Computed values

r2SCAN+rVV10 gives PbS (I41/amd) an atomic volume of 25.9 A^3/atom. Measurements on PbS (Fm-3m) find a volume of 25.91 Å³/atom (150 K, diffraction).
r2SCAN+rVV10 gives Zn2(NO3)Cl3 (C2, No. 5) an atomic volume of 19.1 A^3/atom.
r²SCAN predicts that RbTaF6 (R-3, No. 148) has an atomic volume of 16.2 A^3/atom.
r²SCAN gives HfTiGaC (P-3m1, No. 164) an atomic volume of 15.0 A^3/atom.
r²SCAN gives KBaNb2N4 (P4mm, No. 99) an atomic volume of 16.8 A^3/atom.
r²SCAN gives YNiSi2 (Cmcm, No. 63) an atomic volume of 16.1 A^3/atom.
r2SCAN+rVV10 predicts that LiGeBr3 (P63, No. 173) has an atomic volume of 26.9 A^3/atom.
r2SCAN+rVV10 gives Cs2TiSe3 (Cmcm, No. 63) an atomic volume of 34.3 A^3/atom.
r²SCAN gives Ti4Tc2C5 (P-3m1, No. 164) an atomic volume of 10.4 A^3/atom.
r2SCAN+rVV10 predicts that ZnSb2 (I41/amd, No. 141) has an atomic volume of 29.9 A^3/atom.
r2SCAN+rVV10 gives Cs2PdCl6 (P-3m1, No. 164) an atomic volume of 28.4 A^3/atom.
HSE gives Ga4SbAsP2 (I-4, No. 82) an atomic volume of 22.9 A^3/atom.
r²SCAN gives Bi2InS4 (R-3m, No. 166) an atomic volume of 26.0 A^3/atom.
r²SCAN gives YbCo2Si2 (I4/mmm, No. 139) an atomic volume of 14.3 A^3/atom.
r²SCAN predicts that LaRhGe (Pnma, No. 62) has an atomic volume of 20.4 A^3/atom.
r²SCAN predicts that LuGa5 (Cmmm, No. 65) has an atomic volume of 18.1 A^3/atom.
r²SCAN gives Ca7Ni2Si (R-3m, No. 166) an atomic volume of 32.9 A^3/atom.
GGA-PBEsol gives PtCuInSn (P3m1, No. 156) an atomic volume of 19.2 A^3/atom.
r2SCAN+rVV10 predicts that Rb2PtCl2F4 (I4/mmm, No. 139) has an atomic volume of 19.6 A^3/atom.
GGA-PBE gives RhIr2 (I4/mmm, No. 139) an atomic volume of 14.3 A^3/atom.
GGA-PBEsol gives ZrGe (Fm-3m) an atomic volume of 19.8 A^3/atom.
r²SCAN gives PbTeO3 (R3m, No. 160) an atomic volume of 19.8 A^3/atom. In the lab, PbTeO3 (C2/c) shows a volume of 17.79 Å³/atom (diffraction).
HSE gives K3NbSe4 (I-43m, No. 217) an atomic volume of 33.1 A^3/atom.
r2SCAN+D4 gives ZrCl3 (P63/mcm, No. 193) an atomic volume of 27.1 A^3/atom. When ZrCl3 (C2/m) is measured, the volume is 40.84 Å³/atom (diffraction).
GGA-PBE gives LuPdPb (P-62m, No. 189) an atomic volume of 22.4 A^3/atom.
r²SCAN predicts that ThCo2Ir3 (P6/mmm, No. 191) has an atomic volume of 16.3 A^3/atom.
r²SCAN predicts that LiPd4H3 (Immm) has an atomic volume of 10.2 A^3/atom.
r2SCAN+rVV10 predicts that CsPa2S6 (P4/mmm, No. 123) has an atomic volume of 31.9 A^3/atom.
r2SCAN+rVV10 gives Na2PdS2 (Immm) an atomic volume of 19.3 A^3/atom.
r2SCAN+rVV10 gives NbWO2Cl4 (Cm, No. 8) an atomic volume of 19.4 A^3/atom.
GGA-PBE gives TcSi (Pm-3m, No. 221) an atomic volume of 13.1 A^3/atom.
r²SCAN gives HfOF2 (R-3m, No. 166) an atomic volume of 15.8 A^3/atom.